sodium niobium oxide (NaNbO<sub>3</sub>) (Amm2) was studied in HSE06@PBE, where its computed smallest valence-to-conduction band gap at the same k-point equals 4.853 eV. Measurements on NaNbO3 (Pbcm) find a smallest direct gap of 4.45 eV (295 K, spectroscopic ellipsometry).
CoRuMoNb (Pmmm) (+2.4% (001) biaxial strain) was studied in PBE, where its average volume per atom equals 14.6 Å³ per atom.
BIT (Bi<sub>4</sub>Ti<sub>3</sub>O<sub>12</sub>) (C2/m) (+0.8% (001) biaxial strain) was studied in PBE, where its lattice parameter a equals 5.593 Å, its unit cell dimension b equals 5.492 Å, its lattice parameter c equals 16.89 Å, its density equals 7.542 g/cc, its average nearest-neighbour interatomic distance equals 2.001 Å and its shortest O–neighbor distance in the first coordination shell equals 1.787 Å. In experiments on unstrained Bi4Ti3O12 (phase not stated), the density is 7.85 g/cm³ (298 K, orthorhombic crystals).
ZnMnNiO4 (P4322) was studied in PBE+U, where its average volume per atom equals 10.7 Å³ per atom.
Within PET-MAD-S 1.6 (machine-learned potential), AuSi<sub>4</sub> (Ccce) is found to have an average volume per atom of 16.1 Å³ per atom.
Within non-SCC DFTB (tight binding), fluorite silicon dioxide is found to have a ΔE relative to P213 of 1587 meV atom⁻¹.
Eu<sub>7</sub>F<sub>12</sub>Cl<sub>2</sub> (P-6) was studied in PBE+U, where its net magnetic moment μ equals 2.33 μB per atom.
Within r2SCAN+D3(BJ), H<sub>12</sub>CuSnN<sub>2</sub>O<sub>6</sub> (P-1) (biaxially strained by +3% in the (100) plane, cell otherwise fixed) (remark: doubtful) is found to have an electron band mass of 3.67 m_e.